DFT results

Within PET-MAD-S 1.6 (machine-learned potential), ordered Ta$_{0.5}$Nb$_{0.5}$N (Cm) is found to have a volume of 11 Å³/atom.

CrMnPBi (P3m1) was studied in PET-OMat-S (machine-learned potential), where its volume equals 17 Å³/atom.

Within DFT-PBEsol, ordered Sn$_{0.5}$Ge$_{2.5}$V$_2$ (Imm2) is found to have a volume of 17 Å³/atom.

Within optB88-vdW, ordered NaCl$_{0.6}$Br$_{0.4}$ (Immm) is found to have a volume of 24 Å³/atom.

Within PET-MAD-S 1.6+D3(BJ) (machine-learned potential), Ba$_2$ZrSnO$_6$ (P4/mmm) (at p = 4 GPa) is found to have a volume of 14 Å³/atom.

Within MACE-MPA-0 (machine-learned potential), Ge6Sn2Se7Te (Pm) (+3% biaxial strain in the (001) plane) is found to have a volume of 25 Å³/atom.

Within DFT-PBE, HfSnO$_4$ (Cmmm) (+3% axial strain in the [100] direction) is found to have a volume of 13 Å³/atom.

Within SevenNet-l3i5 (machine-learned potential), AgInAsI (R3m) (ε$_{biax}$ = -3% in the (11$\bar{2}$0) plane) is found to have a volume of 32 Å³/atom.

VNb3N4 (R-3m) (at 4 GPa) was studied in PET-MAD-S 1.6 (machine-learned potential), where its volume equals 10 Å³/atom.

Within DFT (LDA), TlSe-type In$_{0.5}$Ga$_{0.5}$Se (ε$_{biax}$ = +1.5% in the (110) plane) is found to have a volume of 24 Å³/atom.

Within PET-OMat-S (machine-learned potential), GaB$_3$SbP$_3$ (R3m) is found to have a volume of 15 Å³/atom.

anatase (titania) (at p = 4 GPa) was studied in DFT-PBEsol, where its volume equals 11 Å³/atom. Experimentally, TiO2 (I41/amd) at ambient pressure has a volume of 12.01 Å³/atom (diffraction).

Within r²SCAN+D3(BJ), niobium pentafluoride (NbF$_5$) (I4/m) (remark: doubtful) is found to have a volume of 14 Å³/atom. Measurements on NbF5 (C2/m) find a volume of 14.72 Å³/atom (diffraction).

Within PET-OMat-S (machine-learned potential), GaBP2 (P-4m2) (at 10 GPa) is found to have a volume of 15 Å³/atom.

NiAu (R$\bar{3}$m) (ε$_{biax}$ = -3% in the (0001) plane) was studied in MACE-MPA-0 (machine-learned potential), where its volume equals 14 Å³/atom.

SrHfBi2Sb4 (P4/mmm) was studied in PET-MAD-S 1.6 (machine-learned potential), where its volume equals 28 Å³/atom.